Calculated properties

MgPt3 in Pm-3m by revTPSS → E_form -0.53 eV per atom [experimental value: formation enthalpy = -178 kJ/mol (powder, 298 K, solution calorimetry in tin)]
SrLa3Al4O12 in P4/mmm by r²SCAN (remark: the magnetic order is undecided) → max. atomic moment 0.19 Bohr magnetons, saturation magnetisation μ_0M_s 0.05 T, magnitude of the spin polarization at the Fermi level 61 %, magnetic energy difference ΔE = E_other − EFM (lowest-energy other order) 0.0 meV per magnetic atom
SnSi₂O₆ in #2 by r2SCAN+rVV10 → density 3.96 g/cc, decomposition energy (negative if stable) 117 meV/atom, E_coh 5.93 eV per atom
AgAl₄O₇ in #12 by r²SCAN → volume per atom 10.4 A^3/atom
2H beta-cuprous thiocyanate by r²SCAN → magnetization M 0.00 μB/atom
Tm3Bi13O24 in R3 by HSE (remark: 4f levels left out) → calculated VBM–CBM gap 3.44 eV
ThTi2O6 in C2/m, O vacancy by the study of a defect (r2SCAN, against HSE06's band edges) → energy of formation of the defect with the Fermi energy at the gap centre, in the growth limit that favours it -1.17 eV
CuVO₄ in #74 by r²SCAN → volume per atom 10.9 A^3/atom
Li3VO4 in I-42m by r²SCAN → rigidity modulus 39 GPa, Young's modulus 99 GPa
Ti₂Be₃Ga in #194, (202̄3) surface plane by r²SCAN → specific surface energy 2.31 J/m^2
HfGa₂ in #141, (116) surface plane by r²SCAN → workfunction 4.34 eV
Pd4PtIn2Al in Pbam by r2SCAN+rVV10 → rigidity modulus 48 GPa, Young's modulus 131 GPa